Measurements on Cs2ZrBr6 (Fm-3m) find an optical gap of 3.76 eV (nanostructure, UV-visible absorption onset). When vacancy-ordered double perovskite Cs2ZrBr6 (Fm-3m) (on the lattice of Rb2ZrBr6) is calculated with r²SCAN+D3(BJ), the computed smallest valence-to-conduction band gap at the same k-point is 3.099 eV.
We ran DSH on ScInAl2N4 (P-4m2) and found that its computed smallest valence-to-conduction band gap at the same k-point is 3.545 eV.
When MgSnCl6 (R-3) is calculated with evGW0@r²SCAN, the computed smallest valence-to-conduction band gap at the same k-point is 5.125 eV.
When Cs2AgCl7 (I4/mmm) is calculated with DD-RSH-CAM, the computed smallest valence-to-conduction band gap at the same k-point is 2.461 eV.
When Sc3In2AlN6 (Amm2) is calculated with HSE06, the computed smallest valence-to-conduction band gap at the same k-point is 2.008 eV.
When MgSnHg2S4 (Cm) is calculated with HISS (remark: doubtful), the computed smallest valence-to-conduction band gap at the same k-point is 1.596 eV.
We ran GW (G0W0 from HSE06) on ScIn2N3 (P-3m1) (ε_biax = -1.5% in the (0001) plane) and found that its computed smallest valence-to-conduction band gap at the same k-point is 2.344 eV.
We ran HSE12 on Cd2Zn2S3Se (P3m1) and found that its computed smallest valence-to-conduction band gap at the same k-point is 2.169 eV.
When GeC (P-6m2) (-3% biaxial strain parallel to (0001), zero out-of-plane strain) is calculated with HSEsol, the computed smallest valence-to-conduction band gap at the same k-point is 3.064 eV.
When Mg2HfO4 (C2/m) is calculated with HSE06, the computed smallest valence-to-conduction band gap at the same k-point is 5.517 eV.
Measurements on unstrained CdS (sphalerite, F-43m) find a band gap of 2.4 eV. When zinc-blende CdS (F-43m) (+4.5% shear deformation between [001] and [110]) is calculated with SCAN0, the computed smallest valence-to-conduction band gap at the same k-point is 2.882 eV.
When Ga3Al2P2Sb3 (R3m) (ε_biax = +1% in the (0001) plane) is calculated with HISS, the computed smallest valence-to-conduction band gap at the same k-point is 1.198 eV, the ΔE vs. the undeformed cell is 2.519 meV atom⁻¹ and the average in-plane stress (tensile positive) is 1.589 GPa.
When NaAu3HfTe4 (P-43m) is calculated with r²SCAN0, the computed smallest valence-to-conduction band gap at the same k-point is 2.422 eV.
We ran optB88-vdW on Rb4TeSeS4 (Cm) (using the Cs4TeSeS4 cell parameters) and found that its computed smallest valence-to-conduction band gap at the same k-point is 0.970 eV.
When Na4SrP2 (R-3m) is calculated with PBEsol, the computed smallest valence-to-conduction band gap at the same k-point is 0.866 eV.
We ran r²SCAN0 on Cu2In4BiSbTe4 (C222) and found that its computed smallest valence-to-conduction band gap at the same k-point is 1.170 eV.
We ran DSH on SnGeO4 (I-4m2) and found that its computed smallest valence-to-conduction band gap at the same k-point is 4.992 eV.
When YCuSnSe2S (Cc) (+1.2% biaxial strain in the (100) plane) is calculated with B3LYP, the computed smallest valence-to-conduction band gap at the same k-point is 2.671 eV.
We ran r²SCAN+D3(BJ) on BTe (P-3m1) and found that its computed smallest valence-to-conduction band gap at the same k-point is 2.813 eV.
We ran mBJ on Rb2CdF2I2 (I4/mmm) (-1.5% biaxial strain in the (001) plane) and found that its computed smallest valence-to-conduction band gap at the same k-point is 4.190 eV.
We ran HSE06 on Pb5SnS4Se2 (P-3m1) (+2.4% biaxial strain in the (11-20) plane, other dimensions held) and found that its computed smallest valence-to-conduction band gap at the same k-point is 0.815 eV.
We ran LDA on AlPS2Se2 (C2) and found that its computed smallest valence-to-conduction band gap at the same k-point is 1.451 eV.
Experiment gives Ta2O5 (Amm2) at ambient pressure a band gap of 4.0 eV (powder, diffuse reflectance). When Ta2O5 (Cmmm) (at 4.5 GPa) is calculated with B3PW91, the computed smallest valence-to-conduction band gap at the same k-point is 4.502 eV.
Experimentally, unstrained MgGa2Se4 (defect chalcopyrite-like, tetragonal, I-4) has a band gap of 2.96 eV (powder, 300 K, UV-Vis-NIR diffuse reflectance). We ran LC-ωPBE on MgGa2Se4 (I-42m) (on the lattice of MgAl2Se4) and found that its computed smallest valence-to-conduction band gap at the same k-point is 6.794 eV.